First-principles data

Q: What does r2SCAN give for a neutral Si-on-Rh antisite in YbRh₂Si₂ (YRS) (I4/mmm, tetragonal) (25 atoms/cell) (remark: doubtful)?
A: The density of states N(E) averaged over approximately E_F ± 0.4 eV is 2.287 states/eV per atom.

Task: estimate the r²SCAN+rVV10 result for Cl substituting for Te (site 1 of 4) in Mo4S3SeTe4 (P3m1) (1 in 12).
Answer: lattice constant a 3.354 Å, c 26.64 Å, mean dopant-site bond length (CN = 3) 2.465 Å and lattice volume change on a per-atom basis -1.358 %

Task: estimate the PBEsol result for HfNiGa (P-62m, hexagonal).
Answer: cell volume per atom 15 Å³ per atom

Q: What does PBEsol give for an O dopant on a N site (site 1 of 2) in ScZr₅N₆ (C2/m, monoclinic) (1-in-18 replacement)?
A: The ΔE_sub is -1.5 eV.

Q: What does MACE-MPA-0+D3(BJ) (machine-learned potential) give for a neutral Ga-on-Al antisite in a sheet of GaAlS3 (20-atom cell, from the pure elements)?
A: The formation energy E_f is 1.3 eV.

Task: estimate the r2SCAN result for Ni7GaP2 (I4/mmm).
Answer: lattice constant a 3.606 Å, c 17.54 Å, D_calc 7.899 g/cm^3, average nearest-neighbor distance 2.274 Å and minimum nearest-neighbour distance 2.195 Å

Task: estimate the PBEsol result for the (10-11) surface of RuNi2Cu2 (R-3m) (6.6 Å film).
Answer: E_vac − E_F 4.8 eV

Task: estimate the LDA result for a (110)-oriented surface of Nb₂WMo (P4/mmm, tetragonal) (film thickness 9.0 Å) (remark: doubtful: it includes the strain energy of another functional's geometry).
Answer: surface energy 3.0 J/m²

Q: What does PBEsol give for a (100)-oriented surface of Cu₂In₂Sb (C2/m, monoclinic) (film thickness 12.9 Å)?
A: The average nearest-neighbor distance is 2.626 Å, the film thickness (nucleus to nucleus) is 11.39 Å and the minimum nearest-neighbour distance is 2.361 Å.

Task: estimate the PBEsol result for a (0001)-oriented surface of Ca₃InN₃ (P6₃/m, hexagonal) (film thickness 12.5 Å).
Answer: surface energy 0.6 J/m²

Q: What does HSEsol give for a Ti dopant on a Fe site in monoclinic iron(III) arsenate (1-in-8 replacement) (remark: not the ground state)?
A: The computed largest energy gap near the Fermi level is 2.621 eV, the computed gap between the highest occupied and lowest unoccupied levels is 0.190 eV, the total magnetic moment per cell is 34 μB and the maximum spin magnetic moment on a single atom is 4.084 μB.

Task: estimate the PBEsol+DMFT result for the (010) surface of Mo2Si3C5 (Imm2) (7.6 Å film).
Answer: maximum dynamically screened moment of a d shell in the paramagnetic state 0.139 μB, largest instantaneous d-electron local moment 1.717 μB and quasiparticle mass enhancement 1/Z 1.090

Task: estimate the r2SCAN result for a (100)-oriented surface of YPd₅Al₂ (I4/mmm, tetragonal) (film thickness 4.1 Å).
Answer: surface energy 1.6 J/m²

Q: What does r2SCAN give for the (010) surface of Ni3Sb2As2 (P21/c) (6.4 Å film)?
A: The average nearest-neighbor distance is 2.365 Å, the film thickness (nucleus to nucleus) is 5.229 Å and the minimum nearest-neighbour distance is 2.281 Å.

Q: What does r²SCAN+D3(BJ)-ATM give for CaLaPt4Sn2 (P-6m2)?
A: The density of states N(E) averaged over approximately E_F ± 0.4 eV is 0.472 states/eV per atom.

In the lab, RuSi (P213) shows a band gap of 0.26 eV (electrical transport).
Task: estimate the LDA result for FeSi-type RuSi (P213).
Answer: computed largest energy gap near the Fermi level 0.211 eV and computed gap between the highest occupied and lowest unoccupied levels 0.211 eV

Q: What does HISS+SOC give for Ta3Al2 (P4/mbm)?
A: The computed E_g is 0.0 eV.

Q: What does HSE06 give for the (110) surface of Sr3Au2Sn (P4/mmm) (8.0 Å film)?
A: The E_vac − E_F is 2.7 eV.

Task: estimate the rVV10 result for HfZrTi₂S₈ (P-1, triclinic) (remark: doubtful: the cell and its end members may not have kept one structure).
Answer: mixing enthalpy with respect to C2/m ZrTiS₄ and C2/m HfTiS₄ 0.185 meV per atom

Task: estimate the WC result for a (100)-oriented surface of LaCoSb₂ (P4/nmm, tetragonal) (film thickness 8.7 Å) (remark: doubtful: it includes the strain energy of another functional's geometry).
Answer: surface energy 1.0 J/m²

Task: estimate the HSE06 result for an In dopant on a Sn site (site 1 of 4) in Sn₄GeS₄Se (Cm, monoclinic) (1-in-12 replacement) (remark: doubtful: it includes the strain energy of another functional's geometry).
Answer: ΔE_sub -0.1 eV

Q: What does TM give for a (11-20)-oriented surface of AlGeP (P3m1, trigonal) (film thickness 9.8 Å) (remark: doubtful: it includes the strain energy of another functional's geometry)?
A: The surface energy is 1.1 J/m².

Q: What does M06-SX give for a neutral missing O atom (site 1 of 8) in Mg₅Zn₃O₈ (P3m1, trigonal) (48 atoms/cell)?
A: The computed largest energy gap near the Fermi level is 2.697 eV and the computed gap between the highest occupied and lowest unoccupied levels is 2.697 eV.

Task: estimate the r2SCAN result for a neutral missing Sr atom (20-fold site) in Sr₃Pd₈Au (C2/m, monoclinic) (36 atoms/cell).
Answer: average outward displacement of the defect's nearest neighbors -0.085 Å and largest displacement of a host atom 0.412 Å